First-principles data

Q: What does strained cells' stresses (r2SCAN+rVV10) give for LiAuGa2Te4 in I-4, no. 82?
A: The AMSET input longitudinal modulus is 66 GPa.

Task: estimate the r2SCAN meta-GGA result for Li3B2C6 in P6/mmm, no. 191.
Answer: bulk elastic modulus 170 GPa

Q: What does HSE06 hybrid DFT give for BeB2S4 in I-4, no. 82 (temperature: 300)?
A: The lattice thermal conductivity (LTC) along the highest-LTC direction, HSE06-BTE, 300 K is 77.92 W m⁻¹ K⁻¹, the average isotopically pure lattice thermal conductivity at 300 K (BTE, HSE06) is 66.76 W m⁻¹ K⁻¹, the Γ_4ph/Γ_total of heat-carrying modes (300 K, BTE, HSE06) is 2.2 %, the phonon mean free path at 50% cumulative lattice thermal conductivity at 300 K (BTE, HSE06) is 177.7 nm, the phonon thermal conductivity along a at 300 K from the BTE with HSE06 force constants is 56.47 W m⁻¹ K⁻¹ and the phononic thermal conductivity κph parallel to the crystallographic b axis at 300 K from the BTE at the HSE06 level is 56.47 W m⁻¹ K⁻¹.

Q: What does Meep, on r2SCAN give for Sc3NiH4 in P4/mmm, no. 123?
A: The wire-grid PER at 193 nm is 15.2 dB and the wire-grid transmission for the passed polarisation at 193 nm is 25 %.

Task: estimate the r2SCAN+rVV10 result for MgZnS2 in P-4m2, no. 115 (temperature: 300, grain: 20).
Answer: c-axis κ_lat at 300 K from first-principles Boltzmann transport (r²SCAN) 15.44 W m⁻¹ K⁻¹

Q: What does PBEsol, with the gap widened to HSE06's give for ZnSe (zinc selenide) in P4/nmm, no. 129 (carriers: both)?
A: The ε∞ (scissor-corrected to the HSE06 gap) is 6.4 and the static permittivity εs (HSE06-corrected band gap) is 12.2.

Task: estimate the r2SCAN meta-GGA result for the (101) surface of Cs5SiBiAs2 in P21/m.
Answer: ionization energy 1.71 eV

Q: What does r2SCAN+U give for YBiFe6(BO3)8 in P2?
A: The elastic shear modulus is 63 GPa and the E is 169 GPa.

Task: estimate the r2SCAN meta-GGA result for LiGe in P2/m, no. 10.
Answer: mean atomic volume 15.6 A^3/atom
When LiGe (I41/a) is measured, the volume is 17.23 Å³/atom (293 K, diffraction).

Task: estimate the HSE06 hybrid DFT result for CsCu3O2 in P-3m1, no. 164.
Answer: calculated lowest direct bandgap 2.97 eV, mass per unit volume 4.36 g cm⁻³ and energy above the convex hull of competing phases -27 meV per atom

Q: What does r2SCAN meta-GGA give for Ti3MoC4 in Cmmm?
A: The mass per unit volume is 5.90 g cm⁻³, the energy above the convex hull of competing phases is 48 meV per atom, the atomisation energy per atom is 7.04 eV atom⁻¹ and the Fermi-level density of states is 0.36 per eV per atom.

Task: estimate the HSE06, of the electrons alone, at long wavelengths result for Na3Li3Lu4O9 in P2/m, no. 10.
Answer: Δn 0.167 and refractive index 1.788

Q: What does r2SCAN+rVV10 give for BiSbAs2 in Pmc21?
A: The elastic shear modulus is 19 GPa and the E is 48 GPa.

Q: What does Boltzmann equation in r2SCAN+rVV10 give for TlNdTe2 in R-3m, no. 166 (temperature: 300)?
A: The direction-averaged lattice contribution to the thermal conductivity at 300 K from Boltzmann transport theory at the r2SCAN level is 1.27 W m⁻¹ K⁻¹, the smallest principal value of the lattice thermal conductivity tensor at 300 K from the Boltzmann transport equation with r²SCAN is 1.15 W m⁻¹ K⁻¹, the κL,max/κL,min at 300 K (r2SCAN, BTE) is 1.15, the mean phonon Γ/ω (r2SCAN+vdW, 300 K) is 3.4 % and the proportion of κL due to wave-like phonon tunnelling at 300 K (Boltzmann equation, r2SCAN) is 5.66 %.

Task: estimate the r2SCAN+rVV10 result for Tl4Si2Te5Se in P-1, no. 2.
Answer: enthalpy of formation -0.30 eV atom⁻¹

Task: estimate the HSE06 hybrid DFT result for BaS9 in P1, no. 1.
Answer: calculated lowest direct bandgap 2.95 eV and calculated fundamental gap including spin–orbit effects 2.73 eV

Q: What does r2SCAN+rVV10 give for PbSn2TeSe2 in Pnma, no. 62?
A: The net spin moment is 0.00 Bohr magnetons per atom.

Q: What does HSE06 hybrid DFT give for SrTa2N4 in Pnma, no. 62?
A: The calculated lowest direct bandgap is 1.89 eV, the mass per unit volume is 9.63 g cm⁻³ and the energy above the convex hull of competing phases is -9 meV per atom.

Q: What does r2SCAN meta-GGA give for V2O5 (vanadium pentoxide) in Fdd2, no. 43?
A: The net spin moment is 0.00 Bohr magnetons per atom.

Q: What does PBEsol, with independent particles give for Zr4N5 in C2/m, no. 12 (gap: HSE06, wavelength: 270, period: 109, width: 33, height: 163)?
A: The Re(ñ) of the film at 270 nm is 2.77 and the film extinction coefficient at 270 nm is 1.28.

Q: What does r2SCAN+U give for BaCu6O4 in P21/c (temperature: 300)?
A: The κL along c at 300 K (r2SCAN+U, phonon BTE) is 0.70 W m⁻¹ K⁻¹.

Q: What does r2SCAN+U give for BaLaTaVO6 in Pc, no. 7?
A: The bulk elastic modulus is 148 GPa.

Q: What does r2SCAN meta-GGA give for BeAl10O16 in R3m, no. 160?
A: The elastic shear modulus is 121 GPa and the E is 306 GPa.

Q: What does anisotropic Eliashberg theory in r2SCAN give for C15 LaRh2 in Fd-3m?
A: The superconducting transition temperature from anisotropic Eliashberg theory in r2SCAN, including any correction for spin-orbit coupling is 0.0 K.

Task: estimate the AMSET (on HSE06's bands) result for CaCeAs2 in R-3m, no. 166 (wavelength: 850, thickness: 1500, diameter: 20, bias: 2, gap: HSE06, bands: hse06).
Answer: photodiode electron mobility μn 1.6 cm² V⁻¹ s⁻¹ and μp in the photodiode 45.3 cm² V⁻¹ s⁻¹

Task: estimate the r2SCAN meta-GGA result for Bi3Rh3O11 in Pn-3, no. 201.
Answer: elastic shear modulus 66 GPa and E 174 GPa

Q: What does r2SCAN meta-GGA give for GaAl3O6 in Pna2_1, no. 33?
A: The κL along the highest-κ direction at 300 K (r2SCAN, BTE) is 7.61 W m⁻¹ K⁻¹.

Task: estimate the r2SCAN meta-GGA result for RbLuF4 in Cmcm.
Answer: static k value 6.5

Task: estimate the a fit to the RPA's screening (on r2SCAN's bands) result for CaMgAlSiP in P3m1, no. 156.
Answer: inverse screening length 1.19 Å⁻¹

Task: estimate the HSE06 hybrid DFT result for KSn2Br5 in I4/mcm (carriers: holes).
Answer: HSE06 hole effective mass along the lightest direction 1.44 m_0, HSE06-calculated hole mass mh along the highest-mass direction 1.90 m_0, hole density-of-states effective mass (HSE06) 3.89 m_0, assured m*_DOS,h (HSE06) 3.89 m_0, valence band complexity factor Nv*K* from HSE06 3.4 and assured p-type complexity factor at the HSE06 level 3.4

Task: estimate the revTPSS result for GaAl4 in P-3m1, no. 164.
Answer: calculated Eg 0.00 eV

Q: What does HSE06 hybrid DFT give for Y3ONS2 in C2/m, no. 12?
A: The calculated Eg is 3.23 eV.